Calculated properties

HSE06 gives tetragonal Be$_{2}$S$_{5}$Zn$_{3}$ [I-4m2] a mean atomic volume of 18 A^3/atom. r2SCAN+U gives KFePtO4 [P-1] a mean atomic volume of 15 A^3/atom. r2SCAN+rVV10 predicts that Ba2HgTaO6 [R-3] has a mean atomic volume of 15 A^3/atom. r²SCAN gives hexagonal CN$_{2}$TiV$_{2}$ [P6$_{3}$/mmc] a mean atomic volume of 9 A^3/atom. r²SCAN predicts that orthorhombic tantalum oxynitride (TaON) [Pbca] has a mean atomic volume of 12 A^3/atom. Experiment gives TaON (P21/c) a volume of 10.66 Å³/atom (diffraction). HSE06 gives orthorhombic Al$_{3}$BN$_{4}$ [Pmn2$_{1}$] a mean atomic volume of 9 A^3/atom. revTPSS gives rhombohedral La$_{2}$Os$_{3}$Ru [R-3m] a mean atomic volume of 19 A^3/atom. r2SCAN+rVV10 predicts that 2H-tungsten ditelluride [P6$_{3}$/mmc] has a mean atomic volume of 26 A^3/atom. r²SCAN predicts that orthorhombic GeSiTi [Cmcm] has a mean atomic volume of 15 A^3/atom. r2SCAN+U gives FeV2O6 [C2/c] a mean atomic volume of 14 A^3/atom. r²SCAN gives CdCu$_{2}$ Laves phase [P6$_{3}$/mmc] a mean atomic volume of 14 A^3/atom. r²SCAN predicts that trigonal Ca$_{3}$F$_{14}$H$_{4}$O$_{12}$Tm$_{12}$ [P-3m1] has a mean atomic volume of 12 A^3/atom. r²SCAN gives hexagonal Au$_{6}$Si$_{3}$Y$_{2}$ [P-62m] a mean atomic volume of 19 A^3/atom. r2SCAN+rVV10 gives monoclinic Cs$_{2}$P$_{3}$Rb$_{3}$Sn [P2$_{1}$/c] a mean atomic volume of 35 A^3/atom. r2SCAN+U predicts that orthorhombic FeGaO$_{6}$Rh$_{2}$ [Pmmn] has a mean atomic volume of 11 A^3/atom. r2SCAN+rVV10 gives baryte (barium sulfate) a mean atomic volume of 14 A^3/atom. Experimentally, it has a volume of 14.44 Å³/atom (diffraction). HSE06 predicts that MgAl3ON3 [Pmn21] has a mean atomic volume of 11 A^3/atom. r2SCAN+rVV10 predicts that tetragonal Cd$_{5}$OS$_{4}$ [I-4m2] has a mean atomic volume of 23 A^3/atom. HSE06 gives rhombohedral AlAsGaP [R3m] a mean atomic volume of 22 A^3/atom. r2SCAN+U gives monoclinic Cu$_{2}$GeO$_{8}$Ti$_{2}$ [C2/m] a mean atomic volume of 11 A^3/atom. r²SCAN predicts that monoclinic bismuth tungstate (Bi$_{2}$WO$_{6}$) [C2/c] has a mean atomic volume of 15 A^3/atom. Experiment gives Bi2WO6 (Pca21) a volume of 13.55 Å³/atom (diffraction). r²SCAN predicts that α-aluminum fluoride [R-3c] has a mean atomic volume of 11 A^3/atom. When it is measured, the volume is 10.92 Å³/atom (diffraction). r2SCAN+rVV10 predicts that tetragonal As$_{2}$Se$_{3}$Zn$_{6}$ [I-4m2] has a mean atomic volume of 21 A^3/atom. r²SCAN gives rhombohedral NSiTi$_{2}$ [R-3m] a mean atomic volume of 12 A^3/atom.